Simulation summary

DFT-HSE06 predicts that rhombohedral SnSi8C (R3m, No. 160) (remark: doubtful: it includes the strain energy of another functional's geometry) has a heat of formation of 0.32 eV per atom. r2SCAN+rVV10 predicts that orthorhombic V5Mn6Ge (Cmmm, No. 65) (remark: doubtful: it includes the strain energy of another functional's geometry) has a heat of formation of -0.29 eV per atom. DFT-HSE06 gives hexagonal YScPd (P-62m, No. 189) (remark: doubtful: it includes the strain energy of another functional's geometry) a heat of formation of -0.75 eV per atom. DFT-r2SCAN predicts that rhombohedral Au2CuSn (R3m, No. 160) has a heat of formation of 0.00 eV per atom. PET-OMat-S (machine-learned potential) predicts that a freestanding sheet of monoclinic ordered PtS0.75Se1.25 (Pm, No. 6) (number of layers: 1) (remark: doubtful: it includes the strain energy of another functional's geometry) has a heat of formation of -0.37 eV per atom. DFT-PBEsol gives Co3PtCu5 (Fmm2) a heat of formation of 0.07 eV per atom. PET-OMat-S (machine-learned potential) gives tetragonal Fe3CoPtNi (P4mm, No. 99) a heat of formation of -0.07 eV per atom. DFT-PBEsol gives Zr5Te6 (P-3m1) a heat of formation of -0.96 eV per atom. OFR2 gives FeCo3B4 (Cmc21) (remark: doubtful: it includes the strain energy of another functional's geometry) a heat of formation of -0.37 eV per atom. DFT-r2SCAN gives hexagonal ZrFeGa (P-62m, No. 189) a heat of formation of -0.24 eV per atom. vdW-DF3-opt2 predicts that V3Rh7 (C2/m) (remark: doubtful: it includes the strain energy of another functional's geometry) has a heat of formation of -0.38 eV per atom. WC predicts that monoclinic Fe5Ni7 (C2/m, No. 12) (remark: doubtful: it includes the strain energy of another functional's geometry) has a heat of formation of -0.05 eV per atom. DFT-PBEsol predicts that monoclinic Ti6VFe2Pt3N3 (C2/m, No. 12) (remark: doubtful: it relaxed to a cell whose proportions differ from the given one's by over 8%) has a heat of formation of -1.09 eV per atom. r2SCAN+D3(BJ) predicts that hexagonal Mo2Ga2C (P6_3/mmc, No. 194) has a heat of formation of -0.17 eV per atom. r2SCAN+D3(BJ) predicts that a sheet of AlPS4 (C2/m) (1 layer) has a heat of formation of -0.70 eV per atom. DFT-PBEsol predicts that MgZnGa2Al2O8 (Imm2) has a heat of formation of -2.49 eV per atom. DFT-HSE06 gives TiCo2Al (Imm2) (remark: doubtful: it includes the strain energy of another functional's geometry) a heat of formation of -0.11 eV per atom. In experiments on TiCo2Al (Fm-3m), the formation enthalpy is -220 kJ/mol (powder, 298 K, high-temperature direct synthesis calorimetry). DFT-PBEsol predicts that michenerite (PdBiTe) has a heat of formation of -0.36 eV per atom. r2SCAN+D3(BJ)-ATM predicts that CaNbBi2O8 (Cmmm) has a heat of formation of -1.96 eV per atom. DFT-r2SCAN predicts that tetragonal YCu4Al2 (I4/mmm, No. 139) has a heat of formation of -0.37 eV per atom. AM05 predicts that monoclinic Ta2Mo2C3 (C2/m, No. 12) (remark: doubtful: it includes the strain energy of another functional's geometry) has a heat of formation of -0.46 eV per atom. AM05 gives Zr5Se3S (Cm) (remark: doubtful: it includes the strain energy of another functional's geometry) a heat of formation of -1.27 eV per atom. DFT-PBEsol predicts that tetragonal Sc3MnNi2 (P4/mmm, No. 123) has a heat of formation of -0.29 eV per atom. r2SCAN+D3(BJ) gives triclinic Si2Sb2TeS5 (P1, No. 1) a heat of formation of -0.43 eV per atom. MS-PBEl gives trigonal ZrCo2P2 (P-3m1, No. 164) (remark: doubtful: it includes the strain energy of another functional's geometry) a heat of formation of -0.87 eV per atom. DFT-HSE06 predicts that monoclinic NiSe6F2 (C2/m, No. 12) (remark: doubtful: it includes the strain energy of another functional's geometry) has a heat of formation of -0.56 eV per atom. r2SCAN-L gives Pb2HgSnTe2Se2 (P2/m) (remark: doubtful: it includes the strain energy of another functional's geometry) a heat of formation of -0.36 eV per atom. DFT-HSE06 gives monoclinic YGaI4 (C2/m, No. 12) (remark: doubtful: it includes the strain energy of another functional's geometry) a heat of formation of -1.27 eV per atom. DFT-HSE06 gives orthorhombic Sr2Bi2O5 (Pnma, No. 62) a heat of formation of -1.95 eV per atom. PET-OMat-S+D3(BJ) (machine-learned potential) gives trigonal NbCoTe2 (P3m1, No. 156) a heat of formation of -0.39 eV per atom. DFT-r2SCAN gives tetragonal Ta10W8CoRu (I4/mmm, No. 139) a heat of formation of -0.13 eV per atom. DFT-PBEsol predicts that SrMg5SeS5 (P1) has a heat of formation of -1.52 eV per atom.